Crystal	Space group	Case	Method	Mean atomic volume [Å^3/atom]	expt.
alumina	Pna2$_1$	+2.4% biaxial strain in the (010) plane	rigid-ion Morse (force field)	8.9	unstrained Al2O3 (Pna21): volume = 9.03 Å³/atom (diffraction)